Computed values

Mg₂SiS₄ (P-3m1, No. 164), +2% [11-20] uniaxial strain, lateral dimensions fixed by SCAN+rVV10 → theoretical electronic band gap 2.71 eV
Hf₃CdC₂ (P6₃/mmc, No. 194), under biaxial strain of +0.8% in the (11-20) plane by r²SCAN → lattice parameter along the a axis 3.306 angstrom, unit-cell parameter c 20.43 angstrom, ρ_calc 11.61 g/cm3, mean nearest-neighbor separation 2.407 angstrom, minimum distance from Hf to its nearest neighbors 2.226 angstrom, d_max from Hf to its first coordination shell 2.368 angstrom
CoNi₂Si₃ (P4/mmm, No. 123) by LDA (remark: doubtful: it includes the strain energy of another functional's geometry) → E_form -0.44 eV/atom
Pd3In (Pm-3m) by PBEsol+DMFT → largest persistent d-electron local moment in the paramagnet 0.031 μ_B, largest equal-time local magnetic moment of any d shell 0.673 μ_B, quasiparticle mass enhancement factor m*/m_b 1.056
C₈H₈BrNO₂ (P2₁, No. 4), shear strain of +6.75% between the [100] and [010] directions by r²SCAN+D3(BJ) → E_strain 0.786 meV/atom, shearing stress 0.378 GPa
Ba₂Au₃ (R-3m, No. 166) by MACE-MPA-0 (machine-learned potential) → frequency of the lowest Γ-point optical mode (negative values denote imaginary frequencies) 43.78 cm^-1
C₄H₁₂AgN₂O₆ (C2/c, No. 15) by r²SCAN+D3(BJ) → mean density of states in a window of roughly ±0.4 eV centred on E_F 0.108 states/eV per atom, Voigt–Reuss–Hill shear modulus 11.99 GPa, modulus of elasticity (Hill average) 31.12 GPa, ν_H 0.298
K6Fe2O5 (Cm) by HSE06 → theoretical minimum direct band gap 2.865 eV, maximum spin magnetic moment on a single atom 3.570 μ_B
ZrPtAl (P-62m, No. 189) by LDA → mean density of states in a window of roughly ±0.2 eV centred on E_F 0.447 states/eV per atom
Sc₂Ir₃PdSi₄ (P-4m2, No. 115) by HSE06 → theoretical electronic band gap 0.00 eV
CaNb2O6 (P4/mmm) by HSE06 → E_form -2.97 eV/atom; vs lab value: CaNb2O6 (Pbcn): formation enthalpy = -2664 kJ/mol (powder, 298.15 K)
VAu₇ (I4/mmm, No. 139) by SevenNet-l3i5 (machine-learned potential) → frequency of the lowest Γ-point optical mode (negative values denote imaginary frequencies) 44.15 cm^-1
Li₂MgI₄ (Cmmm, No. 65) by PET-MAD-S 1.6+D3(BJ) (machine-learned potential) → B_0 20 GPa
V₃NbAl₂N₂ (P3m1, No. 156), under biaxial strain of -1.5% in the (11-20) plane by r²SCAN → lattice parameter along the a axis 2.861 angstrom, unit-cell parameter c 13.28 angstrom, ρ_calc 5.708 g/cm3, mean nearest-neighbor separation 2.183 angstrom, minimum distance from V to its nearest neighbors 1.978 angstrom, d_max from V to its first coordination shell 2.012 angstrom
SbCl₅ (antimony pentachloride) (P6₃/mmc, No. 194), at a pressure of 1.5 GPa by HSE06+D3 → mean atomic volume 28.9 Å^3/atom; vs lab value: SbCl5 (P63/mmc) at ambient pressure: volume = 31.50 Å³/atom (diffraction)
FeTi₂Ga₂ (P4/mbm, No. 127) by PET-OMat-S (machine-learned potential) → mean atomic volume 15.0 Å^3/atom
LiSnH (P2₁/m, No. 11) by PET-OMat-S (machine-learned potential) → B_0 20 GPa
Ru₄Rh₂NiAl₇ (C2/m, No. 12) by PBEsol → Rh-site bond length averaged over the 8 nearest neighbours 2.566 angstrom
Hf₄Mo (C2/m, No. 12) by PET-OMAD-S (machine-learned potential) → frequency of the lowest Γ-point optical mode (negative values denote imaginary frequencies) 41.19 cm^-1
CuGaN₂Se₆ (P-31c, No. 163) by LDA (remark: doubtful: it includes the strain energy of another functional's geometry) → E_form 0.20 eV/atom
CaMgPH (R-3m, No. 166), under biaxial strain of -1% in the (0001) plane by TPSS → hole conductivity effective mass (directional harmonic mean) 0.460 m_0, E_strain 1.666 meV/atom, average in-plane stress (σ_xx + σ_yy)/2 (tensile > 0) -1.335 GPa
Cr₂B₃ (Cmcm, No. 63), -0.5% strain applied along the [010] axis by SevenNet-l3i5 (machine-learned potential) → mean atomic volume 7.9 Å^3/atom; vs lab value: unstrained Cr2B3 (Cmcm): volume = 8.10 Å³/atom (diffraction)
TiCuAgF₈ (P3m1, No. 156), at a pressure of 8 GPa by PBEsol (remark: doubtful) → mean density of states in a window of roughly ±0.4 eV centred on E_F 0.576 states/eV per atom, maximum spin magnetic moment on a single atom 0.170 μ_B
Bi2WO6 (C2/m), -4.5% uniaxial strain along [010], other dimensions held by PBEsol → E_strain 33.88 meV/atom, uniaxial stress σ (positive in tension) -16.53 GPa
La₂VAlO₆ (P4/mmm, No. 123) by LDA → net magnetic moment μ 0.20 μ_B/atom
Rh₃Sn₄ (R-3m, No. 166) by LDA (remark: doubtful: it includes the strain energy of another functional's geometry) → E_form -0.37 eV/atom
PuCl₃ (plutonium trichloride), freestanding sheet by PBEsol (remark: doubtful) → mean density of states in a window of roughly ±0.2 eV centred on E_F 2.191 states/eV per atom, spin polarization P close to the Fermi level 100 %
Sr3Hg2Sn2 (Immm), on the lattice of Sr3Zn2Sn2 by r²SCAN → mean density of states in a window of roughly ±0.2 eV centred on E_F 0.426 states/eV per atom
Ca₂TiSnPN₃ (Pm, No. 6) by HSE06 → theoretical electronic band gap 0.85 eV
MgHg3S4 (R3m), +4.5% biaxial strain in the (11-20) plane, other dimensions held by r²SCAN → E_strain 37.69 meV/atom, average in-plane stress (σ_xx + σ_yy)/2 (tensile > 0) 4.898 GPa
Ag2ZnSnS2Te2 (P1) by LDA (remark: doubtful: it includes the strain energy of another functional's geometry) → E_form -0.14 eV/atom
GeBiSbTe₄, freestanding sheet, biaxial strain ε_∥ = +1.2% by HLE17 → theoretical electronic band gap 0.39 eV